Simulation summary

r2SCAN+rVV10 predicts that KPt3PbS2 (R-3m) has a mean atomic volume of 23 Å3/atom. r2SCAN meta-GGA gives CdAuF7 (P-1) a mean atomic volume of 13 Å3/atom. r2SCAN meta-GGA predicts that Ti3Co5B2 (P4/mbm) has a mean atomic volume of 11 Å3/atom. As measured, it has a volume of 10.95 Å³/atom (diffraction). r2SCAN+U predicts that Na2NiFe2O5 (C2/m) has a mean atomic volume of 10 Å3/atom. r2SCAN+rVV10 gives Rb4Tl4SrO5 (I4/mmm) a mean atomic volume of 27 Å3/atom. r2SCAN meta-GGA gives Tl3TaS4 (P-43m) a mean atomic volume of 57 Å3/atom. Measurements on Tl3TaS4 (I-43m) find a volume of 28.20 Å³/atom (diffraction). r2SCAN meta-GGA gives RbLuCdF6 (P-6) a mean atomic volume of 13 Å3/atom. rev-vdW-DF2 predicts that AgAuBr4 (P21/c) has a mean atomic volume of 27 Å3/atom. HSE06 hybrid DFT predicts that Ca2PbF6 (P-6) has a mean atomic volume of 13 Å3/atom. r2SCAN meta-GGA predicts that Sr11Cu2S7 (R3m) (no spin) has a mean atomic volume of 31 Å3/atom. r2SCAN+U gives Co2VO4 (I41/amd) a mean atomic volume of 10 Å3/atom. r2SCAN meta-GGA predicts that Fe5Sn (F-43m) has a mean atomic volume of 13 Å3/atom. r2SCAN meta-GGA gives Ho3Mg3RhGa2 (P-62m) a mean atomic volume of 22 Å3/atom. r2SCAN meta-GGA predicts that Y2H3 (F-43m) has a mean atomic volume of 14 Å3/atom. r2SCAN+D4 gives LiAuCl2 (P63/mmc) a mean atomic volume of 21 Å3/atom. r2SCAN meta-GGA gives Mn5As3 (P63/mcm) a mean atomic volume of 16 Å3/atom. r2SCAN+D4 gives AuTe2Br (Cmcm) a mean atomic volume of 29 Å3/atom. DFT (PBE) predicts that CaSc2O4 (Fd-3m) has a mean atomic volume of 14 Å3/atom. In the lab, CaSc2O4 (Pnma) shows a volume of 11.80 Å³/atom (diffraction). r2SCAN+rVV10 predicts that CsCu4Se3 (P4/mmm) has a mean atomic volume of 21 Å3/atom. r2SCAN+D4 gives BiCdO2I (Amm2) a mean atomic volume of 22 Å3/atom. DFT (PBEsol) predicts that LaBe2H7 (Cm) has a mean atomic volume of 8 Å3/atom. r2SCANh predicts that Fr2SiS3 (P42/m) has a mean atomic volume of 37 Å3/atom. r2SCAN meta-GGA gives EuAu2P2 (I4/mmm) a mean atomic volume of 19 Å3/atom. r2SCAN+rVV10 predicts that N2S5F2 (P1) has a mean atomic volume of 19 Å3/atom.